With r2SCAN, we obtain for Pb3Sn7O20 (space group Cmmm) a net magnetic moment μ of 0.00 μB/atom. With r2SCAN+rVV10, we obtain for rhombohedral ScSiTe<sub>3</sub> (space group #148) a formation energy of -0.80 eV per atom. With r2SCAN, we obtain for Nb15O37 (space group C2/m) a volumetric mass density of 4.51 g/cm³, an energy relative to competing phases of 2 meV/atom and an electronic DOS g(E<sub>F</sub>) of 0.11 per eV per atom. With r2SCAN, we obtain for WC-type RuB a shear modulus of elasticity of 193 GPa and a modulus of elasticity of 483 GPa. Calculations on BaSr2O3 (space group Immm) with TASK yield a calculated TASK band gap indirectness (E<sub>dir</sub> − E<sub>g</sub>) of 0.02 eV. With r2SCAN, we obtain for tetragonal Nb<sub>5</sub>Ba<sub>2</sub>HO<sub>9</sub> (space group #123) a net magnetic moment μ of 0.00 μB/atom. Calculations on orthorhombic V<sub>2</sub>ZnO<sub>6</sub> (space group #68) with HSE06 yield a calculated energy band gap of 2.81 eV. When V2ZnO6 (C2/m) is measured, the band gap is 2.09 eV (powder, diffuse reflectance). Calculations on rhombohedral Al<sub>2</sub>Fe<sub>3</sub>Ti<sub>3</sub> (space group #166) with r2SCAN yield a formation energy of -0.27 eV per atom. Calculations on Lu8Zr7N6 (space group R3m) with r2SCAN (remark: the magnetic order is undecided) yield a net magnetic moment μ of 0.03 μB/atom. With r2SCAN, we obtain for tetragonal ordered Sc<sub>0.8</sub>In<sub>0.2</sub>N (space group #87) a net magnetic moment μ of 0.00 μB/atom. Calculations on CdAl2SiSb4 (space group I-42m) with G₀W₀@r2SCAN (with r2SCAN's spin-orbit coupling added) yield a calculated smallest direct gap from G0W0 with spin-orbit coupling of 1.58 eV and a calculated G0W0+SOC direct–fundamental gap difference of 0.17 eV. With r2SCAN, we obtain for orthorhombic RhAc (space group #63) a net magnetic moment μ of 0.00 μB/atom. With r2SCAN with the RPA's correction, we obtain for a neutral V<sub>Pd</sub> center in CsCl-type PdLi (space group #221) a palladium vacancy energy E<sub>vac</sub> with the random-phase approximation (RPA) correction of 1.09 eV. With HSE06, we obtain for rhombohedral MoSiN<sub>3</sub>H (space group #160) a calculated energy band gap of 2.51 eV. Calculations on orthorhombic CuSrO<sub>2</sub> (space group #63) with r2SCAN+U+rVV10 yield an atomic volume of 14.1 Å^3/atom. With r2SCAN+rVV10, we obtain for cubic Ca<sub>7</sub>Si<sub>2</sub>As<sub>2</sub> (space group #227) a formation energy of -0.85 eV per atom. Calculations on orthorhombic WO<sub>3</sub> (space group #57) with HSE06 yield a volumetric mass density of 6.94 g/cm³. Experiment gives WO3 (P21/c) a density of 7.16 g/cm³. With r2SCAN, we obtain for tetragonal Au<sub>3</sub>W<sub>8</sub>Ti<sub>4</sub> (space group #139) a net magnetic moment μ of 0.00 μB/atom. With band alignment in G0W0 (on r2SCAN's bands), we obtain for the (0001) rhombohedral Ga<sub>2</sub>O<sub>3</sub> surface (space group #166) an ionization energy (G0W0) of 10.00 eV and a G0W0 electron affinity of the most stable surface of 6.85 eV. Experimentally, Ga2O3 (β) has an electron affinity of 4 eV (bulk). Calculations on cubic Ba<sub>8</sub>S<sub>7</sub> (space group #225) with HSE06 yield a volumetric mass density of 4.15 g/cm³. With r2SCAN+rVV10, we obtain for monoclinic Cd<sub>12</sub>Hg<sub>5</sub>PbSe<sub>6</sub>S<sub>12</sub> (space group #8) a shear modulus of elasticity of 12 GPa and a modulus of elasticity of 32 GPa. Calculations on the (100) orthorhombic Mo<sub>2</sub>C surface (space group #58) with r2SCAN yield a vacuum work function of 3.72 eV. As measured, Mo2C (phase not stated) has a work function of 4.74 eV. Calculations on LaYZr2S6 (space group P21/m) with HSE06 yield a calculated energy band gap of 0.00 eV. With r2SCAN, we obtain for rhombohedral Au<sub>4</sub>Ta<sub>3</sub>Ti<sub>6</sub>C<sub>6</sub> (space group #160) an atomic volume of 13.3 Å^3/atom. With r2SCAN, we obtain for tetragonal AlCoMgO<sub>4</sub> (space group #91) a shear modulus of elasticity of 96 GPa and a modulus of elasticity of 249 GPa. Calculations on monoclinic Zr<sub>2</sub>O<sub>5</sub>H<sub>2</sub> (space group #14) with HSE06 yield a calculated E<sub>g</sub>^dir of 5.59 eV. With r2SCAN, we obtain for triclinic Ti<sub>19</sub>N<sub>20</sub> (space group #2) a volumetric mass density of 5.25 g/cm³, an energy relative to competing phases of -4 meV/atom, a cohesive energy of the solid of 6.65 eV per atom and an electronic DOS g(E<sub>F</sub>) of 0.36 per eV per atom. With HSE06, we obtain for CsKSe2 (space group Pmc21) a calculated energy band gap of 2.18 eV. Calculations on tetragonal Fe<sub>6</sub>Sb<sub>6</sub>O<sub>17</sub> (space group #81) with r2SCAN+U yield a bulk modulus of 64 GPa. Calculations on the (211) cubic Zn<sub>3</sub>Co surface (space group #221) with r2SCAN+rVV10 yield a γ<sub>surf</sub> of 1.62 J m⁻². Calculations on trigonal Li<sub>2</sub>O (space group #162) with HSE06 yield a calculated energy band gap of 4.91 eV. In the lab, Li2O (Fm-3m) shows a band gap of 8.0 eV. With G₀W₀@r2SCAN (with r2SCAN's spin-orbit coupling added), we obtain for trigonal Zn<sub>2</sub>MgAs<sub>2</sub> (space group #164) a calculated smallest direct gap from G0W0 with spin-orbit coupling of 1.61 eV and a calculated G0W0+SOC direct–fundamental gap difference of 0.82 eV.